Computed values

ordered Cd$_{0.75}$Zn$_{0.25}$Te$_{0.25}$S$_{0.25}$Se$_{0.5}$ (space group Pm, #6), 2:2 superlattice by PET-OMAD-S+D3(BJ) (machine-learned potential) (remark: doubtful: the cells may differ in a second way, such as a distortion that only some of them made, so their differences needn't come from the stated change) => E$_{f}$ -0.48 eV/atom
CuCoAs$_{2}$P$_{2}$ (space group P1, #1), 4:4 superlattice by MACE-MPA-0 (machine-learned potential) (remark: doubtful: it relaxed to a cell whose proportions differ from the given one's by over 8%) => E$_{f}$ -0.10 eV/atom
In3GaTe2SeS (space group P3m1), 3 + 3 superlattice by rev-vdW-DF2 => E$_{f}$ -0.37 eV/atom
PdNiGeSi (space group Pm) by r²SCAN (remark: doubtful: it includes the strain energy of another functional's geometry) => E$_{f}$ -0.35 eV/atom
TaN (space group I41md) by MACE-MPA-0 (machine-learned potential) => E$_{f}$ -0.99 eV/atom [observed: TaN (hexagonal): formation enthalpy -251 kJ/mol, or -1.3 eV/atom (298 K)]
ordered PbSnTe$_{0.5}$S$_{0.5}$Se (space group P4/mmm, #123), 1:1 superlattice by GGA-PBEsol => E$_{f}$ -0.43 eV/atom
MoNbSe$_{4}$ (space group P-6m2, #187) by PBE+D2 (remark: doubtful: it includes the strain energy of another functional's geometry) => E$_{f}$ -0.73 eV/atom
HfZrCN (space group P4/mmm, #123) by r²SCAN => E$_{f}$ -1.58 eV/atom
ordered W$_{0.5}$Mo$_{0.5}$Se$_{2}$ (space group P-6m2, #187) by SCAN (remark: doubtful: it includes the strain energy of another functional's geometry) => E$_{f}$ -0.59 eV/atom
CuNiCo (space group P3m1, #156) by RPBE (remark: doubtful: it includes the strain energy of another functional's geometry) => E$_{f}$ 0.07 eV/atom
full-Heusler FeCo$_{2}$Ge by DFT-LDA (remark: doubtful: it includes the strain energy of another functional's geometry) => E$_{f}$ -0.13 eV/atom [observed: formation enthalpy -46.39 kJ/mol (powder, 298 K, high-temperature direct synthesis calorimetry)]
ordered Zr$_{0.5}$Ti$_{0.5}$TaSi$_{1.5}$Ge$_{0.5}$ (space group Pm, #6), 1:1 superlattice by PET-MAD-S 1.6 (machine-learned potential) => E$_{f}$ -0.39 eV/atom
AlTaTi$_{2}$C$_{2}$ (space group P6$_{3}$/mmc, #194) by PET-OMat-S (machine-learned potential) => E$_{f}$ -0.78 eV/atom
GaCBr, two-dimensional crystal by PBE+D3(BJ) => E$_{f}$ 0.00 eV/atom
SnPbSSe (space group R3m, #160) by PET-MAD-S 1.6 (machine-learned potential) => E$_{f}$ -0.55 eV/atom
ordered Ta$_{0.5}$Nb$_{0.5}$SiC$_{2}$ (space group P3m1, #156), 1:1 superlattice by PET-OMAD-S (machine-learned potential) => E$_{f}$ 0.09 eV/atom
ordered AlSe$_{0.5}$S$_{0.5}$, two-dimensional crystal by r²SCAN+D3(BJ) => E$_{f}$ -0.88 eV/atom
GaPO4 (space group I-4) by GGA-PBEsol => E$_{f}$ -2.21 eV/atom [observed: GaPO4 (trigonal, P3121): formation enthalpy -1413 kJ/mol]
ordered PbGe$_{0.5}$Si$_{0.5}$ (space group P-4m2, #115) by GGA-PBEsol => E$_{f}$ 0.35 eV/atom
Mo$_{6}$WNb (space group Pmmm, #47), 1:1 superlattice by GGA-PBE => E$_{f}$ -0.05 eV/atom
Au$_{2}$PtPd (space group P-6m2, #187), 4:4 superlattice by AM05 (remark: doubtful: it includes the strain energy of another functional's geometry) => E$_{f}$ 0.04 eV/atom
ordered Ti$_{3}$Al$_{0.5}$In$_{0.5}$C (space group P4/mmm, #123), 1:1 superlattice by GGA-PBEsol => E$_{f}$ -0.63 eV/atom
Zr$_{2}$SO (space group P-6m2, #187) by MACE-MPA-0+D3(BJ) (machine-learned potential) => E$_{f}$ -1.94 eV/atom
NbScO$_{4}$ (space group Cmmm, #65) by r²SCAN => E$_{f}$ -3.31 eV/atom
ordered Mo$_{0.5}$W$_{0.5}$Ru$_{2}$Co (space group P-6m2, #187), 2:2 superlattice by DFT-LDA (remark: doubtful) => E$_{f}$ 0.15 eV/atom
Ni$_{2}$PtPdCo$_{2}$Fe$_{2}$ (space group R3m, #160), 1:1 superlattice by GGA-PBE => E$_{f}$ 0.05 eV/atom
Nb$_{2}$ScLaO$_{8}$ (space group Cm, #8) by SevenNet-l3i5 (machine-learned potential) => E$_{f}$ -2.96 eV/atom
BaSrMn2O6 (space group P-6m2), 1 + 1 superlattice by GGA-PBE => E$_{f}$ -2.25 eV/atom
ordered PtGe$_{0.5}$Si$_{0.5}$ (space group Pmn2$_{1}$, #31) by PET-OMat-S (machine-learned potential) => E$_{f}$ -0.56 eV/atom
BiSbSe$_{3}$, two-dimensional crystal by r²SCAN+D3(BJ) => E$_{f}$ -0.29 eV/atom
ordered HgTe$_{0.25}$S$_{0.25}$Se$_{0.5}$ (space group P3m1, #156), 1:1 superlattice by PET-OMAD-S (machine-learned potential) => E$_{f}$ -0.16 eV/atom
SnPbZrRuO6 (space group R3m), 2 + 2 superlattice by DFT-LDA (remark: doubtful: it includes the strain energy of another functional's geometry) => E$_{f}$ -2.07 eV/atom